Simulation summary

| crystal | symmetry | case | method | calculated band gap [eV] | observed |
|---|---|---|---|---|---|
| HfSe2 | - | sheet | PBE0@PBE | 2.0 | - |
| ordered GaAs0.5P0.5 | P2_1/m | (2,2) superlattice | HSE06@PBE | 1.0 | GaAs0.5P0.5 (alloy, F-43m): band gap = 2.05 eV |
| PbBrCl | Cmmm | (1,1) superlattice | hybrid DFT (HSE06) | 3.5 | - |
| rock salt CaTe | Fm-3m | - | GW (G0W0@PBEsol) | 2.7 | optical gap = 4.1 eV |
| ordered Cd0.5Hg0.5Se | P3m1 | (1,1) superlattice | hybrid DFT (HSE06) | 0.3 | - |
| PtSSe | - | sheet, 2L, θ = 180°, Se atop S | DFT (LDA) | 0.9 | - |
| SnGeSi2O8 | Pm | (2,2) superlattice | HSE06@PBE | 4.2 | - |
| InTe | - | sheet, 2L, θ = 0°, Te-over-hollow registry | optB86b-vdW | 0.9 | - |
| K4Cl2IBr | P2/m | (3,3) superlattice | DFT (LDA) | 3.8 | - |
| Sn2S3Te | C2 | - | PBE0@PBE | 3.0 | - |
| ordered In0.5Ga0.5S | - | sheet, bilayer, parallel stacking, S over S | HSE06@PBE | 2.4 | - |
| TaNbAsP | Pm | (2,2) superlattice | WC | 0.0 | - |
| GeC3 | P-4m2 | - | GW (G0W0@PBE) | 2.1 | - |
| Be2YNbSiGe | P-3m1 | (2,2) superlattice | optB88-vdW | 0.0 | - |
| NiSn | P6_3/mmc | - | LAK | 0.0 | - |
| InBr | Cmcm | - | GW (G0W0@LDA) | 1.4 | band gap = 2.13 eV (an indirect exciton gap, at 2 K, by wavelength-modulated absorption, on a single crystal) |